| crystal | space group | system | method | remark | result | measured |
|---|---|---|---|---|---|---|
| tantalum(V) oxide (Ta₂O₅) | C2/m | - | HSE06 | - | unit-cell parameter a 8.614 Å; unit-cell parameter b 6.675 Å; lattice constant c 5.888 Å; crystallographic density Dx 5.809 g/cm^3; mean nearest-neighbor separation 1.870 Å; conventional unit cell angle β 131.7 deg | Ta2O5 (rhombic): density = 8.2 g/cm³ |
| cobalt (Co) | Fm-3m | - | PBEsol | - | net magnetization 1.64 Bohr magnetons per atom | saturation moment per atom = 1.7 μB (fcc, approximate value) |
| BaPbNCl | Pmm2 | P = 3 GPa | HSE06 | - | average volume per atom 25.4 Å^3/atom | - |
| CsRhS2 | R3m | - | r2SCAN+rVV10 | - | calculated band gap Eg 1.33 eV | - |
| Mn-Al-Ga compound Mn₂Al₃Ga₃ | C222 | -1.2% (001) biaxial strain | HSE06 | - | DOS within ~0.2 eV of EF 0.362 states/eV per atom; spin polarization near EF -20.23 %; maximum local spin moment 4.040 μB | - |
| cesium tantalum selenide (Cs₃TaSe₄) | I-42m | - | PBEsol | - | average volume per atom 49.3 Å^3/atom | - |
| tungsten cobalt platinum silicide (W₂CoPt₂Si₄) | P3m1 | same cell size and shape as W₂CoNi₂Si₄ | SOGGA11 | - | DOS within ~0.2 eV of EF 0.403 states/eV per atom | - |
| Cs-Rb-Ag-Bi compound CsRbAgBi | P2₁/m | - | HSE06 | - | E_form -0.39 eV atom⁻¹ | - |
| Mn-Fe-Ni compound MnFe₂Ni₈ | C2/m | +1.2% uniaxial deformation along [100] | PET-OMat-S (machine-learned potential) | - | strain energy per atom 0.975 meV atom⁻¹; tension-positive uniaxial stress 2.304 GPa | - |
| platinum oxide (Pt₃O₈) | R-3 | - | r²SCAN | - | unit-cell parameter a 7.044 Å; lattice constant c 8.194 Å; crystallographic density Dx 10.09 g/cm^3; mean nearest-neighbor separation 1.950 Å; minimum distance from O to its nearest neighbors 1.931 Å; maximum distance from O to its first-shell neighbors 2.036 Å | - |
| HgBrI | Cmc2₁ | P = 1 GPa | SG4 | - | median optical transition energy 5.301 eV | - |
| NaSeO₂F | P2₁/m | - | PBEsol | - | E_form -1.49 eV atom⁻¹ | - |
| zirconium(IV) sulfide (ZrS₂) | P6₃/mmc | - | MS-PBEl | - | onset energy of strong light absorption (abs. coeff. 10/μm) 1.454 eV; R(589 nm) 29.43 %; real part of the complex refractive index at 589 nm 3.032; extinction coefficient k at 589 nm 0.963; real part of the complex refractive index at 193 nm 2.117; extinction coefficient k at 193 nm 1.919 | ZrS2 (P-3m1): refractive index = 1.74 (along c) |
| gold indium antimonide (Au₂InSb) | P4/mmm | - | optB88-vdW | - | DOS within ~0.2 eV of EF 0.423 states/eV per atom; mean Fermi speed 9.926 10⁵ m/s | - |
| magnesium mercury sulfide (MgHg₂S₃) | Cm | ordered, space group Cm | LDA | - | electron effective mass 0.07 m_e | - |
| MgMnCu2N | P4/mmm | - | PBEsol | - | E_form 0.02 eV atom⁻¹ | - |
| Ba-La-Ir compound BaLa₂Ir | R-3m | +1% (0001) biaxial strain | TM | doubtful | mean Fermi speed 2.858 10⁵ m/s | - |
| scheelite-type hafnium germanate | - | sheared by +2.25% between the [110] and [001] axes | PET-OMAD-S (machine-learned potential) | - | strain energy per atom 1.221 meV atom⁻¹; tangential stress 1.708 GPa | - |
| 1T-tantalum(IV) sulfide | - | - | BEEF-vdW | - | bulk modulus 32 GPa | - |
| vanadium cobalt germanide (VCoGe₂) | P4/nmm | - | HISS | - | DOS within ~0.2 eV of EF 0.249 states/eV per atom | - |
| GaAlPAs | Pmm2 | - | PBEsol | - | unit-cell parameter a 3.932 Å; unit-cell parameter b 3.934 Å; lattice constant c 5.556 Å; crystallographic density Dx 3.914 g/cm^3; mean nearest-neighbor separation 2.393 Å; minimum distance from Ga to its nearest neighbors 2.380 Å | - |
| cadmium diarsenide (CdAs₂) | I4₁22 | +2% (110) biaxial strain | r²SCAN | - | onset energy of strong light absorption (abs. coeff. 10/μm) 1.762 eV; R(589 nm) 43.71 %; real part of the complex refractive index at 589 nm 4.654; extinction coefficient k at 589 nm 1.051; real part of the complex refractive index at 193 nm 1.229; extinction coefficient k at 193 nm 2.196 | - |
| Y2SeO6 | I-42m | -2% biaxial strain in the (110) plane | AM05 | doubtful | hole conductivity effective mass (directional harmonic mean) 1.862 m_e | - |
| TaMo3S4Te4 | Pm | - | optPBE-vdW | - | DOS within ~0.4 eV of EF 0.308 states/eV per atom | - |
| cubic SrVO₃ | - | sheared by +2.25% between the [110] and [001] axes | revTPSS | doubtful: the k-mesh, or the interpolation on it, may be too coarse | spin polarization near EF 20.11 %; maximum local spin moment 0.352 μB | - |
| Li2ZnGeS4 | Ama2 | - | PBEsol | - | hole conductivity effective mass (directional harmonic mean) 0.759 m_e; ΔE vs. I-4 order 14.96 meV atom⁻¹ | - |
| C₆H₁₀O₃ | P3₂ | P = 8 GPa | evGW@r2SCAN | - | calculated minimum direct band gap 8.477 eV | - |
| LaAgSeSO₈ | P3m1 | - | SevenNet-l3i5 (machine-learned potential) | - | E_form -1.48 eV atom⁻¹ | - |
| gallium selenide (GaSe₂) | P1 | - | M08-HX | - | calculated band gap Eg 3.94 eV | - |
| lanthanum nickel gallium silicide (La₂Ni₄GaSi₃) | P-4m2 | - | PBEsol | - | average volume per atom 16.0 Å^3/atom | - |
| Zr-Ta-Ga compound Zr₃TaGa₂ | P-3m1 | same cell size and shape as Zr₃TaSn₂ | SG4 | - | DOS within ~0.2 eV of EF 0.912 states/eV per atom | - |
| monoclinic sodium nickelate | - | +0.75% (001) biaxial strain | LDA | - | DOS within ~0.2 eV of EF 0.359 states/eV per atom; mean Fermi speed 1.436 10⁵ m/s; spin polarization near EF 92.77 %; maximum local spin moment 0.687 μB; strain energy per atom 1.042 meV atom⁻¹; average of the two in-plane principal stresses (tension taken as positive) 2.356 GPa | unstrained NaNiO2 (monoclinic Jahn-Teller distorted layered structure, C2/m): ordered moment = 1 μB (powder, for Ni, neutron diffraction) |